Simulation summary

Calculations on Na2GeSSe2 (Cmc21) (on the lattice of Ag2GeSSe2) with HSE yield a strong-absorption onset (α = 10 μm⁻¹) of 3.339 eV, a power reflection coefficient at 589 nm of 14.69 %, a RI at 589 nm of 2.243, an extinction coefficient k at 589 nm of 0.000, a RI at 193 nm of 2.593 and an extinction coefficient k at 193 nm of 0.978. With GGA-PBEsol, we obtain for Au2Ga2S3Te (C2) (remark: doubtful) a m_h* (harmonic average over directions) of 0.540 m_0. Calculations on Ga2Cr2Se5 (P-3m1, no. 164) with PBEsol+DMFT yield a long-time d-shell moment in the paramagnet (maximum over sites) of 4.061 μB and a maximum instantaneous local moment of a d shell of 4.177 μB. Calculations on In2Sb2Al3As7 (R3m, no. 160) with PET-OMat-S (machine-learned potential) (remark: without LO-TO splitting) yield a maximum zone-center phonon frequency (no LO-TO splitting) of 325 cm^-1. Calculations on SnBa4Br10 (I4/m, no. 87) with GAM yield an E_form of -1.96 eV/atom. With r2SCAN+rVV10, we obtain for Bi3PTe6 (R3m, no. 160) a volume of 32.5 Å3/atom. Calculations on Ga4TeS3 (Pm) with r2SCAN+D3(BJ) (remark: doubtful) yield an effective mass of electrons of 0.26 m_0. Calculations on BaLuO6I (P312) with WC (remark: doubtful) yield a m_h* (harmonic average over directions) of 5.478 m_0. With PET-OMAD-S (machine-learned potential), we obtain for MgSe2 (C2/c, no. 15) a bulk modulus B of 44 GPa. With N12, we obtain for Na2SnBrI3 (I4mm) (at 3 GPa) (remark: doubtful: the k-mesh, or the interpolation on it, may be too coarse) an effective mass of electrons of 0.13 m_0. With r²SCAN, we obtain for HfSe3 (P21/m, no. 11) (-3% biaxial strain in (001), no Poisson relaxation) a RI at 193 nm of 2.080 and an extinction coefficient k at 193 nm of 2.273. Calculations on AsS2 (C2/m) (on the lattice of SbS2) with PBE0 yield a calculated direct band gap of 2.537 eV. Calculations on PtSnS4 (P-4m2, no. 115) with MVS (remark: doubtful) yield a m_h* (harmonic average over directions) of 1.112 m_0. With evGW0@r2SCAN, we obtain for enargite-type Cu3PSe4 (uniaxial ε_[100] = +3%, ε_⊥ = 0) (remark: doubtful: the result may owe much to the strain of another method's geometry) a calculated direct band gap of 0.565 eV. Measurements on unstrained Cu3PSe4 (Pmn21) find a band gap of 1.35 eV (optical band gap). Calculations on Cu2BaS2 (I4/mmm, no. 139) (-1.5% uniaxial strain parallel to [110]) with GGA-PBEsol yield a wavenumber of the lowest-lying optical phonon at the Brillouin zone centre (negative if imaginary) of 69.92 cm^-1. With GGA-PBEsol, we obtain for CuRu9Fe2 (P4/mmm, no. 123) an electronic DOS in a window of about ±0.4 eV centered on the Fermi energy of 1.166 states/eV per atom, a spin polarization near the Fermi level of -4.66 % and a maximum local spin moment of 0.942 μB. With r²SCAN, we obtain for Ni3Fe8Mn (Pmmm, no. 47) (pressure: 2.5 GPa) a length of lattice vector a of 4.003 Å, a lattice constant b of 4.030 Å, a c-axis length of 8.590 Å, a density of 8.121 g cm⁻³, an average nearest-neighbour interatomic distance of 2.452 Å and a distance from nickel to the closest atom in its first coordination shell of 2.453 Å. With rMS-RPBEl, we obtain for Rb2SBr4 (I4/mmm, no. 139) (shear strain of +3% between the [100] and [001] directions) (remark: doubtful) an effective mass of electrons of 1.09 m_0. With r²SCAN, we obtain for Al2Ga2S5Se (C2) (+0.75% biaxial strain in the (001) plane) a volume of 18.4 Å3/atom. With HSE, we obtain for Zr4C2NO (Imma) (remark: doubtful: it includes the strain energy of another functional's geometry) an E_form of -1.70 eV/atom. Calculations on YClAt2 (R3m, no. 160) (at the lattice parameters of LaClAt2) with HSE06+D3 yield a calculated electronic band gap of 2.62 eV. Calculations on SnPdAg (F-43m, no. 216) (at the lattice parameters of AgAuSn) with r²SCAN yield an electronic DOS in a window of about ±0.2 eV centered on the Fermi energy of 0.452 states/eV per atom, an average band velocity magnitude at E_F of 9.819 10⁵ m/s, a modulus of rigidity (Hill average) of 6.91 GPa, a polycrystalline Young's modulus (Hill) of 19.98 GPa, a C11 of 70.57 GPa and a C12 of 58.10 GPa. With HSE, we obtain for VRbBr3 (P63/mmc, no. 194) a maximum local spin moment of 2.673 μB. Experimentally, VRbBr3 (P63/mmc) has an ordered moment of 1.5 μB (hexagonal, for V, extrapolated to 0 K). Calculations on RuNiSrGe2 (I-4m2, no. 119) with r2SCAN-L yield an electronic DOS in a window of about ±0.2 eV centered on the Fermi energy of 0.359 states/eV per atom. With r2SCAN+rVV10, we obtain for Bi2Ga2S5 (P-3m1, no. 164) a density of 5.935 g cm⁻³, an average nearest-neighbour interatomic distance of 2.668 Å, a length of lattice vector a of 3.896 Å, a c-axis length of 15.28 Å and a d_avg (S site to first-shell neighbours) of 2.743 Å. With r²SCAN, we obtain for Sn4AgAu (P4/mmm, no. 123) an electronic DOS in a window of about ±0.4 eV centered on the Fermi energy of 0.446 states/eV per atom. Calculations on HgAuCsSe2 (Cmme, no. 67) with MGGAC (remark: doubtful) yield an effective mass of electrons of 0.39 m_0. With rVV10, we obtain for CCl3F3Si (C2/m) (at 1.5 GPa) a wavenumber of the lowest-lying optical phonon at the Brillouin zone centre (negative if imaginary) of 18.24 cm^-1. Calculations on PtCr (Pmma, no. 51) with PET-OMat-S (machine-learned potential) (remark: not the ground state) yield an E_form of -0.20 eV/atom. With GGA-PBEsol, we obtain for Al2NiRu (P4/mmm, no. 123) a volume of 12.5 Å3/atom. Calculations on Cd3BeS4 (P-43m, no. 215) with PET-MAD-S 1.6 (machine-learned potential) yield an E_form of -0.90 eV/atom. With optPBE-vdW, we obtain for SrAs (C2/m) (remark: doubtful: it includes the strain energy of another functional's geometry) an E_form of -0.97 eV/atom.